Calculated properties

DFT (r2SCAN) predicts that wurtzite gallium antimonide [No. 186] has a ΘD (elastic) of 263.8 K. In the lab, GaSb (F-43m) shows a Debye temperature of 266 K.
PET-OMAD-S (machine-learned potential) predicts that Ga7AlP3As5 [No. 8] has a ΘD (elastic) of 343.4 K.
DFT (PBE) gives rock-salt CrN [Fm-3m] (remark: not the ground state) a ΘD (elastic) of 651.5 K.
DFT (PBEsol) predicts that ZrMoC2 [No. 123] (in the unit cell of TaMoC2) has a ΘD (elastic) of 780.2 K.
DFT (r2SCAN) predicts that In2GaP2As [P3m1] has a ΘD (elastic) of 317.2 K.
DFT (PBE) gives wurtzite indium(III) phosphide a ΘD (elastic) of 289.8 K. As measured, InP (F-43m) has a Debye temperature of 422 K (300 K, calorimetric).
DFT (LDA) gives WTiSi2 [P-6m2] a ΘD (elastic) of 448.6 K.
DFT (PBEsol) predicts that CaMg2Bi2 [No. 164] has a ΘD (elastic) of 219.1 K.
DFT (PBEsol) predicts that nickel [No. 225] has a ΘD (elastic) of 515.5 K. In experiments on it, the Debye temperature is 390 K (bulk value).
DFT (PBEsol) predicts that PtCuAl2 [P4/mmm] has a ΘD (elastic) of 320.8 K.
GFN1-xTB (tight binding) predicts that PbSi5C6 [No. 157] has a ΘD (elastic) of 709.8 K.
DFT (LDA) predicts that NaCl-type tin monoselenide (remark: doubtful) has a ΘD (elastic) of 266.3 K. When SnSe (Pnma) is measured, the Debye temperature is 189 K (polycrystal, calorimetric, T^3 term of the low-temperature heat capacity).